First-principles data

KO$_6$Ru$_2$Sc [I$\bar{4}$2m]
functional: DFT-PBEsol
density of states N(E) averaged over approximately E$_F$ ± 0.2 eV: 0.623 states/eV per atom

As$_7$Mn$_{12}$Y$_2$ [P$\bar{3}$]
functional: DFT-PBE
atomic volume: 14.9 Å^3/atom

Ti4S5TeSe2 [Cm]
functional: DFT (r2SCAN)
computed energy band gap: 0.00 eV

B1 NSc, same cell size and shape as HfN
functional: DFT-PBEsol
density of states N(E) averaged over approximately E$_F$ ± 0.2 eV: 0.026 states/eV per atom
isotropic shear modulus μ (Hill approximation): 157.2 GPa
isotropic Young's modulus in the Voigt–Reuss–Hill (VRH) scheme: 370.4 GPa
stiffness matrix element C11: 382.1 GPa
stiffness matrix element C12: 96.72 GPa
stiffness matrix element C44: 167.7 GPa

PtS$_4$Sn [P3m1]
functional: DFT (r2SCAN)
remark: doubtful: it includes the strain energy of another functional's geometry
ΔE$_f$: -0.48 eV atom⁻¹

BiTeCl [P63mc], +0.8% biaxial strain in the (0001) plane
functional: PET-OMAD-S+D3(BJ) (machine-learned potential)
atomic volume: 30.4 Å^3/atom

WC-type MoP, uniaxially strained by +3.6% along [11$\bar{2}$0], zero transverse strain
functional: PET-OMat-S (machine-learned potential)
E(ε) − E(0): 17.25 meV atom⁻¹
uniaxial stress (tension positive): 10.25 GPa

cubic O$_2$Zr
functional: hybrid DFT (HSE06)
computed lowest direct band-gap energy E$_{dir}$: 5.517 eV
expt.: O2Zr (monoclinic, P21/c): smallest direct gap 5.3 eV (electron energy loss spectroscopy)